LaAgO3 (space group Ama2)
functional: DFT (PBEsol)
cell volume per atom: 14.7 Å3/atom

Au8La2SrBa (space group Immm, #71)
functional: r2SCAN meta-GGA
remark: without LO-TO splitting
highest phonon wavenumber at q = 0 (without LO–TO splitting): 129 cm^-1

Ba3SrC8 (space group C2), +3.6% shear strain between [100] and [010]
functional: r2SCAN meta-GGA
theoretical smallest valence-to-conduction band gap at the same k-point: 2.642 eV

MgV5 (space group Cmmm, #65), at the lattice parameters of V5Al
functional: PET-MAD-S 1.6 (machine-learned potential)
frequency of the lowest Γ-point optical mode (negative values denote imaginary frequencies): 81.58 cm^-1

RbInO2 (space group R-3m)
functional: BEEF-vdW
remark: doubtful
harmonic mean of the directional hole effective masses: 1.606 mₑ

Mn2BeO3 (space group Imm2, #44), at the lattice parameters of BeZn2O3
functional: DFT (PBEsol)
frequency of the lowest Γ-point optical mode (negative values denote imaginary frequencies): 90.18 cm^-1

FeSi-type RuGe
functional: GLLB-SC
theoretical smallest valence-to-conduction band gap at the same k-point: 0.292 eV
lab value: band gap 0.15 eV (B20 cubic, ceramic, electrical resistivity)

ZnRhLa2C (space group P4/mmm, #123)
functional: r2SCAN meta-GGA
DOS near E_F (about ±0.2 eV): 0.620 states/eV per atom
orientationally averaged unscreened plasma frequency: 4.384 eV
in-plane Drude plasma frequency: 3.979 eV
ω_p ∥ c: 5.097 eV
product of resistivity and electron mean free path, averaged over directions: 13.81 10⁻¹⁶ Ω m²
in-plane ρ_0 × λ (⊥ c): 16.22 10⁻¹⁶ Ω m²

WAl2O6 (space group P-31m, #162), under an applied pressure of 7.5 GPa
functional: B3PW91
theoretical bandgap energy: 4.20 eV

MoFr2OI5 (space group I4mm, #107)
functional: HLE17
remark: not the ground state
magnetic moment per atom: 0.11 Bohr magnetons per atom

TiZnAgCuS4 (space group I-4, #82)
functional: PET-OMAD-S (machine-learned potential)
frequency of the lowest Γ-point optical mode (negative values denote imaginary frequencies): 68.54 cm^-1

AlZrAu2 (space group P4/mmm, #123)
functional: optB86b-vdW
remark: doubtful
DOS near E_F (about ±0.2 eV): 0.650 states/eV per atom
Fermi velocity averaged over the Fermi surface: 5.560 10⁵ m/s

Ni7Al (space group I4/mmm)
functional: DFT (PBEsol)
DOS near E_F (about ±0.2 eV): 1.277 states/eV per atom
spin polarisation near the Fermi level: -68.16 %
G_Hill: 100.7 GPa
Young's modulus (Voigt–Reuss–Hill average): 261.6 GPa
elastic modulus C11: 294.7 GPa
elastic modulus C12: 175.4 GPa

vacancy-ordered double perovskite cesium hexaiodohafnate
functional: HISS
remark: without LO-TO splitting
highest phonon wavenumber at q = 0 (without LO–TO splitting): 156 cm^-1

HfSnSi2O8 (space group P2/m, #10)
functional: r2SCAN+rVV10
cell volume per atom: 9.9 Å3/atom

NiPtAl2 (space group I-4m2)
functional: HSE06 hybrid DFT
theoretical bandgap energy: 0.00 eV

Cr3Si (space group Fm-3m), +1.6% uniaxial strain along [001]
functional: r2SCAN meta-GGA
remark: doubtful
frequency of the lowest Γ-point optical mode (negative values denote imaginary frequencies): 205.7 cm^-1

ZnPd2Ti (space group I4/mmm, #139)
functional: rev-vdW-DF2
remark: doubtful: it includes the strain energy of another functional's geometry
E_form: -0.62 eV per atom

zinc-blende aluminium nitride
functional: r2SCAN meta-GGA
isotropic aggregate V_P: 10.94 km/s
transverse sound velocity v_t of the polycrystalline aggregate: 6.398 km/s
Debye temperature from elastic constants: 967.3 K
lab value: AlN (P63mc): Debye temperature 1150 K (298 K); AlN (wurtzite, P63mc): longitudinal speed of sound 10127 m/s, transverse speed of sound 6333 m/s

NiTiSi (space group P4/nmm, #129)
functional: SCAN
cell volume per atom: 13.1 Å3/atom
lab value: NiTiSi (Pnma): volume 13.19 Å³/atom (diffraction)

Pt2Se3Te (space group P3m1, #156)
functional: BEEF-vdW
cell volume per atom: 23.7 Å3/atom

ZnCd3SeTe3 (space group Pmm2, #25)
functional: DFT (PBEsol)
bulk modulus K: 46 GPa

CuCsFr2F6 (space group Fm-3m, #225)
functional: DFT (PBEsol)
cell volume per atom: 20.5 Å3/atom

AuPtNb2 (space group I4/mmm, #139)
functional: N12
DOS near E_F (about ±0.2 eV): 0.697 states/eV per atom
Fermi velocity averaged over the Fermi surface: 5.438 10⁵ m/s

Ga2In3P5 (space group I-4m2, #119)
functional: AK13
harmonic mean of the directional hole effective masses: 0.285 mₑ

BaLaZnNbO6 (space group P1)
functional: HSE06 hybrid DFT
theoretical bandgap energy: 4.94 eV

ζ′-SnAu5, under an applied pressure of 20 GPa
functional: PET-OMAD-S (machine-learned potential)
frequency of the lowest Γ-point optical mode (negative values denote imaginary frequencies): 52.41 cm^-1

Al3CuBa (space group I4mm, #107)
functional: HSE06 hybrid DFT
theoretical bandgap energy: 0.00 eV

Sn2Ti2O7 (space group C2/m, #12)
functional: r2SCAN meta-GGA
electron band mass: 0.27 mₑ

Nb3Ni2 (space group I4/mmm)
functional: r2SCAN meta-GGA
electron-phonon resistivity at 300 K: 27.0 μΩ-cm

La3CuAl3Si2 (space group P-62m)
functional: DFT (PBEsol)
remark: without LO-TO splitting
highest phonon wavenumber at q = 0 (without LO–TO splitting): 289 cm^-1

GdMg5 (space group P2/m, #10)
functional: DFT (PBEsol)
theoretical bandgap energy: 0.00 eV